DFT results

C6H8O5 in P2/c
functional: rVV10
cell volume per atom: 8.3 Å³/atom
lab value: volume 8.54 Å³/atom (203 K, diffraction)

NbTaC₂ in P6̄m2, no. 187, under an applied pressure of 5 GPa
functional: r2SCAN meta-GGA
cell volume per atom: 11.0 Å³/atom